compound, space group, case, functional, volume [Å³/atom], lab value
CdZnNI, Pnma, -, r2SCAN meta-GGA, 22.6, -
Hf(CN2)2, C2/c, -, DFT (PBE), 17.1, -
Mg5Ni3Mn4O7, P4/mmm, -, r2SCAN meta-GGA, 10.3, -
La2(CN2)NCl, Cmmm, -, DFT (PBE), 18.5, "volume = 18.23 Å³/atom (293 K, diffraction)"
CsNiCrF6, Imma, -, r2SCAN+U, 15.2, -
Cs2SnGeBr6, Fm-3m, -, r2SCAN+rVV10, 35.7, -
LiPO2F2, C2/m, -, r2SCAN meta-GGA, 14.9, -
OH2SeCl4, P1, -, r2SCAN+D4, 21.0, -
Sc9Pt4Ge, P63/mmc, -, r2SCAN meta-GGA, 19.8, -
U5CS3, P63/mcm, no spin, r2SCAN meta-GGA, 17.4, -
MnO, R3m, -, r2SCAN+U, 12.9, MnO (Fm-3m): volume = 10.98 Å³/atom (diffraction)
Li2Ga2Se3S, Pc, -, DFT (PBE), 23.2, -